Simulation summary

Formula  Symmetry  System  Functional  Remark  Result  observed
monoclinic LaYTaNbO8  P2, #3  (001)-plane biaxial strain: +1.5%  HSE06@PBE  -  calculated minimum direct band gap 5.678 eV  -
Nb2CGa MAX phase  P63/mmc  -  DFT (r2SCAN)  without LO-TO splitting  highest Γ-point phonon frequency 632 cm^-1  -
tetragonal TaNbS8  P422, #89  -  MACE-MPA-0 (machine-learned potential)  -  formation energy -0.5 eV per atom  -
orthorhombic InCl (indium(I) chloride)  Cmcm, #63  -  HSE06@PBE  -  calculated minimum direct band gap 1.861 eV  -
rocksalt strontium sulphide  -  pressure: 4.5 GPa  DFT (LDA)  -  electron band mass 0.38 m0  -
AgGaTe2  I-42d  -  PET-MAD-S 1.6 (machine-learned potential)  -  G_VRH 16.73 GPa; polycrystalline Young's modulus (Hill) 44.69 GPa; C11 61.07 GPa; C12 40.60 GPa; C13 37.83 GPa; C33 54.71 GPa  -
orthorhombic MnFe4Co3  Cmm2, #35  -  WC  -  net magnetization 2.1 μB per atom  -
orthorhombic Zr2MoWSi8  C222, #21  -  TPSS  -  calculated energy band gap 0.0 eV  -
monoclinic Co4B3  C2/c, #15  uniaxially strained by +0.5% along [001]  DFT-PBE  -  D(E) averaged from about 0.4 eV below to about 0.4 eV above EF 0.949 states/eV per atom; spin polarization ratio near the Fermi energy -24.83 %; largest local magnetic moment (spin contribution) 0.329 Bohr magnetons; E(ε) − E(0) 0.150 meV/atom; uniaxial stress (tension positive) 1.162 GPa  -
rhombohedral InAlO3  R3c, #161  -  DFT-PBE  -  harmonic mean of the directional hole effective masses 2.676 m0  -
trigonal RbTlSnF6  P3m1, #156  -  DFT-PBE  without LO-TO splitting  highest Γ-point phonon frequency 520 cm^-1  -
cubic RuRhAl2  Fm-3m, #225  -  PET-MAD-S 1.6 (machine-learned potential)  -  energy per atom referenced to the P2/m structure 0.60 meV/atom  -
hexagonal CoAl (cobalt aluminide)  P-6m2, #187  -  DFT-PBEsol  -  net magnetization 0.3 μB per atom  -
trigonal CdHgSTe  P3m1, #156  -  DFT-PBEsol  -  lattice parameter a 4.373 Å; lattice constant c 7.172 Å; density 6.609 g/cm³; average nearest-neighbor distance 2.605 Å; shortest bond length from Cd to its first coordination sphere 2.516 Å; longest center-to-vertex distance in the Cd coordination polyhedron 2.762 Å  -
monoclinic Pb3Ti2SnO9  Cm, #8  -  DFT (r2SCAN)  doubtful  electron band mass 1.51 m0  -
ilmenite magnesium metastannate  -  -  GLLB-SC  -  calculated energy band gap 5.0 eV  MgSnO3 (phase not stated): optical gap 3.38 eV (film, direct allowed, spray-deposited from 1:1 Mg:Sn solution, annealed at 500 C, Tauc plot)
SnPt2Se3S3  -  2D sheet  PBE+D3(BJ)  -  lattice parameter a 3.683 Å; average nearest-neighbor distance 2.510 Å; out-of-plane distance between the outermost atoms 13.02 Å  -
Fe5Co3Mn2  P4/mmm  on the lattice of Fe5Co3Pt2  DFT-PBEsol  -  net magnetization 2.1 μB per atom  -
tetragonal GaAlP2  P-4m2, #115  with the lattice vectors of GaAlAs2  PET-OMAD-S+D3(BJ) (machine-learned potential)  -  C44 52.22 GPa  -
trigonal TiMoS2Se2  P3m1, #156  uniaxially strained by +1.5% along [11-20]  GFN1-xTB (tight binding)  doubtful: it relaxed to a cell whose proportions differ from the given one's by over 8%  D(E) averaged from about 0.4 eV below to about 0.4 eV above EF 0.464 states/eV per atom; E(ε) − E(0) 1.538 meV/atom; uniaxial stress (tension positive) 1.560 GPa  -
hexagonal WN (tungsten mononitride)  P63mc, #186  pressure: 8 GPa  SevenNet-0 (machine-learned potential)  -  mean atomic volume 12 Å³/atom  WN (P-6m2) at ambient pressure: volume 10.23 Å³/atom (diffraction)
GaTe (gallium(II) telluride)  -  2D sheet  PBE+D4  -  E_vac − E_VBM 5.3 eV  -
cubic NiCo2Si  Fm-3m, #225  -  PET-OMat-S (machine-learned potential)  without LO-TO splitting  highest Γ-point phonon frequency 308 cm^-1  -
orthorhombic Ba3Al2Sn2  Immm, #71  +2.4% equibiaxial strain in (001), other strain components zero  AM05  -  calculated energy band gap 0.0 eV  -